First-principles data

Experiment gives unstrained Ga2Se3 (β, Cc) a band gap of 1.96 eV (300 K, indirect, electroabsorption). HSE predicts that monoclinic Ga2Se3 ((001) in-plane biaxial strain of +1.6%) has a calculated band gap of 2.06 eV.
HSE12 gives ZnNiPdCa2 (Imm2) (pressurized to 10 GPa) a calculated band gap of 0.00 eV.
r²SCAN predicts that GaCu2CaSi (I4mm) (in the unit cell of CaRh2GaSi) has a calculated band gap of 0.00 eV.
HSE gives AuPdSrSi2 (I-4m2) (+1.2% uniaxial deformation along [110]) a calculated band gap of 0.00 eV.
SCAN predicts that HfSnSSe3 (P3m1) has a calculated band gap of 0.58 eV.
HSEsol gives Ti5Zn (P-6m2) (in the unit cell of MgTi5) a calculated band gap of 0.00 eV.
Experiment gives unstrained BaTiO3 (P4mm) a band gap of 3.4 eV. HSE gives BaTiO3 (Amm2) (+2.25% shear strain between [100] and [001]) a calculated band gap of 3.87 eV.
HSEsol gives Tl2CdF4 (I4/mmm) a calculated band gap of 4.64 eV.
MS-PBEl gives SnAuPdSc (F-43m) a calculated band gap of 0.00 eV.
Experiment gives Cd3ZnO4 (alloy, Fm-3m) an optical gap of 2.8 eV. HSE gives Cd3ZnO4 (Pmmm) a calculated band gap of 0.90 eV.
HSE gives Ag2B2S3Se (C2) a calculated band gap of 2.75 eV.
HISS gives Rh3Pt (P4/mmm) a calculated band gap of 0.00 eV.